First-principles data

According to rVV10, Hf₃Zr₂TiC₃N₃ [No. 157] (remark: doubtful: it includes the strain energy of another functional's geometry) has a heat of formation of -1.17 eV per atom. At the MACE-MPA-0 (machine-learned potential) level, Ni₂Cu₃ [No. 71] shows a heat of formation of 0.03 eV per atom. At the PBE+D3 level, Mg2SnSiN4 [I-4] (remark: doubtful: it includes the strain energy of another functional's geometry) shows a heat of formation of -0.92 eV per atom. According to PBE+D3(BJ), Bi₂SSeTe [No. 160] has a heat of formation of -0.39 eV per atom. At the PBE+D3 level, In6Se5S [Cm] (remark: doubtful: it includes the strain energy of another functional's geometry) shows a heat of formation of -0.55 eV per atom. At the PET-OMat-S+D3(BJ) (machine-learned potential) level, Hg2Mg3Zn3S4Se4 [P1] shows a heat of formation of -0.82 eV per atom. According to DFT (r2SCAN), Cd2ZnSeTe2 [Imm2] has a heat of formation of -0.61 eV per atom. At the BLYP level, a 2D sheet of ZrSnN₂Cl₂ shows a heat of formation of -0.92 eV per atom. According to DFT (r2SCAN), CeNi₂B₂C [No. 139] (remark: doubtful: it includes the strain energy of another functional's geometry) has a heat of formation of -0.53 eV per atom. Experiment gives SrMoO4 (I41/a) a formation enthalpy of -1561.1 kJ/mol (298 K). According to DFT-PBE, tetragonal SrMoO₄ has a heat of formation of -2.59 eV per atom. At the DFT (LDA) level, HfZr3Se4S4 [C2] shows a heat of formation of -1.39 eV per atom. At the PBE+D3(BJ) level, ordered GaTe₀.₂₅Se₀.₇₅ [No. 10] shows a heat of formation of -0.48 eV per atom. According to r²SCAN+rVV10, a 2D sheet of BiSbS₃ [No. 160] (1L) (remark: doubtful: it includes the strain energy of another functional's geometry) has a heat of formation of -0.34 eV per atom. In experiments on ZrO2 (baddeleyite, P21/c), the formation enthalpy is -1097.5 kJ/mol (298 K). According to DFT-PBEsol, ZrO2 [Pca21] has a heat of formation of -3.51 eV per atom. At the DFT-PBE level, GeSi₂C₂Sn [No. 8] shows a heat of formation of 0.33 eV per atom. At the DFT (LDA) level, α-cristobalite-like CO2 [P41212] (remark: doubtful: it includes the strain energy of another functional's geometry) shows a heat of formation of -1.21 eV per atom. At the MACE-MPA-0+D3(BJ) (machine-learned potential) level, ScIn₂AlO₆ [No. 146] shows a heat of formation of -2.61 eV per atom. At the PBE+D3(BJ) level, In4AlAs2P2Sb [C2] shows a heat of formation of -0.19 eV per atom. At the DFT-PBE level, ordered SnS₀.₅Se₀.₅ [No. 166] shows a heat of formation of -0.43 eV per atom. According to DFT-PBEsol, InBPAs [No. 156] has a heat of formation of 0.14 eV per atom. According to PBE+D3, ordered GaTe₀.₅Se₀.₅ [No. 160] (remark: doubtful: it includes the strain energy of another functional's geometry) has a heat of formation of -0.45 eV per atom. At the DFT-PBE level, ordered Hf₀.₆₂₅Zr₀.₃₇₅Si [No. 5] shows a heat of formation of -0.86 eV per atom. At the SevenNet-l3i5 (machine-learned potential) level, a 2D sheet of GeBi₂Te₄ [No. 166] (1L) (remark: doubtful: it includes the strain energy of another functional's geometry) shows a heat of formation of -0.19 eV per atom. According to rev-vdW-DF2, HfTiN2 [P4/nmm] (remark: doubtful: it includes the strain energy of another functional's geometry) has a heat of formation of -2.04 eV per atom. Experimentally, LiTaO3 (R3c) has a formation enthalpy of -1416 kJ/mol (rhombohedral, powder, 298 K, oxide melt solution calorimetry with thermochemical cycle). According to DFT-PBE, ferroelectric LiTaO₃ has a heat of formation of -2.73 eV per atom. At the SevenNet-l3i5 (machine-learned potential) level, TiMoN₂ [No. 164] shows a heat of formation of -0.97 eV per atom. At the DFT (LDA) level, Mo₃VS₇Se [No. 156] (remark: doubtful: it includes the strain energy of another functional's geometry) shows a heat of formation of -1.03 eV per atom. Experimentally, HfO2 (P21/c) has a formation enthalpy of -1144.7 kJ/mol, or -3.9547 eV/atom (monoclinic, 298 K). At the DFT (LDA) level, monoclinic HfO₂ (remark: doubtful: it includes the strain energy of another functional's geometry) shows a heat of formation of -3.90 eV per atom. At the PET-MAD-S 1.6 (machine-learned potential) level, Cu₄BiAs₃S₄ [No. 6] shows a heat of formation of -0.23 eV per atom. At the PET-OMAD-S (machine-learned potential) level, Mg₆Zn₂Te₇Se [No. 44] shows a heat of formation of -0.69 eV per atom. According to DFT (r2SCAN), HfZr₂N₂ [No. 10] has a heat of formation of -1.66 eV per atom. At the DFT (r2SCAN) level, TaWN₂ [No. 8] (remark: doubtful: it includes the strain energy of another functional's geometry) shows a heat of formation of -0.48 eV per atom.